First-principles data

Task: estimate the HSE06+D3(BJ) result for TiSOCl6 (P-1) (-2% biaxial strain in the (001) plane).
Answer: theoretical band gap 3.62 eV

Task: estimate the HSE06 hybrid DFT result for cubic ZrCu4Zn (F-43m).
Answer: theoretical band gap 0.00 eV

Task: estimate the AM05 result for tetragonal Cd2SiTe4 (I-42m).
Answer: average volume per atom 34.1 Å^3/atom

Q: What does SOGGA give for tetragonal Zr2HgAl (P4/mmm)?
A: The second-order elastic constant C13 is 96.90 GPa, the second-order elastic constant C33 is 164.7 GPa, the second-order elastic constant C44 is 90.94 GPa, the ν_H is 0.311, the longitudinal acoustic velocity (polycrystalline average) is 4.567 km s⁻¹ and the aggregate shear-wave velocity V_S is 2.391 km s⁻¹.

Q: What does MS-PBEl give for TaCr3Al2C2 (P3m1)?
A: The theoretical band gap is 0.00 eV.

In the lab, C4H20Cl6Ir2O6 (P-1) shows a = 7.144, b = 7.488, c = 8.636 Å (single crystal, 100 K, single-crystal X-ray diffraction, on the paper's own axes).
Q: What does HSE06+D3 give for triclinic C4H20Cl6Ir2O6 (P-1) (-3% axial strain in the [100] direction)?
A: The a-axis lattice constant is 6.918 Å, the unit-cell edge length b is 7.440 Å, the lattice parameter c is 8.691 Å, the calculated density is 3.047 g/cm3, the mean nearest-neighbour distance is 1.286 Å and the minimum first-shell distance around C is 1.081 Å.

Task: estimate the rVV10 result for orthorhombic GeClF3 (Cmc21) (P = 4 GPa).
Answer: theoretical band gap 3.70 eV

Q: What does r2SCAN meta-GGA give for tetragonal CaScAl6 (P4/mmm)?
A: The theoretical band gap is 0.00 eV.

Q: What does GLLB-SC give for Al2TaNbO8 (Pnc2) (at 12 GPa)?
A: The theoretical band gap is 5.63 eV.

Q: What does WC give for Co2Ag3Al3 (P4/mmm) (at 10 GPa)?
A: The magnetic moment per atom is 0.09 Bohr magnetons per atom.

Task: estimate the PET-OMat-S (machine-learned potential) result for Cu4BeZnGe2Se6Te2 (Pm) (-1.6% biaxial strain in the (001) plane).
Answer: strain energy 4.454 meV per atom and average in-plane stress (tensile positive) -1.950 GPa

Experiment gives Co0.4Ni0.6 (alloy, Fm-3m) a Young's modulus of 199.07 GPa (film, electrodeposited).
Task: estimate the PET-OMat-S (machine-learned potential) result for orthorhombic Ni3Co2 (Cmmm) (in the unit cell of Rh3Co2).
Answer: Voigt–Reuss–Hill shear modulus 36.24 GPa, E_Hill 93.66 GPa, ν_H 0.292, longitudinal acoustic velocity (polycrystalline average) 4.055 km s⁻¹, aggregate shear-wave velocity V_S 2.197 km s⁻¹ and Debye temperature from elastic constants 310.4 K

Q: What does r2SCAN meta-GGA give for tetragonal ZrTiPd2Cu2Al2 (P-4m2)?
A: The a-axis lattice constant is 4.370 Å, the lattice parameter c is 6.301 Å, the calculated density is 7.355 g/cm3, the mean nearest-neighbour distance is 2.660 Å, the minimum first-shell distance around Al is 2.626 Å and the distance from aluminum to the furthest atom in its first coordination sphere is 3.150 Å.

Q: What does r2SCAN meta-GGA give for PdF3 (R-3c) (+3.6% biaxial strain in the (10-10) plane) (remark: doubtful)?
A: The strain energy is 6.998 meV per atom.

Experimentally, C4N5S3 (P-1) at ambient pressure has a volume of 13.91 Å³/atom (293 K, diffraction).
Q: What does rVV10 give for C4N5S3 (P-1) (at 6 GPa)?
A: The average volume per atom is 11.4 Å^3/atom.

Task: estimate the PET-MAD-S 1.6 (machine-learned potential) result for tetragonal NbZn2Sn (P4/mmm) (remark: without LO-TO splitting).
Answer: highest Γ-point phonon frequency 211 1/cm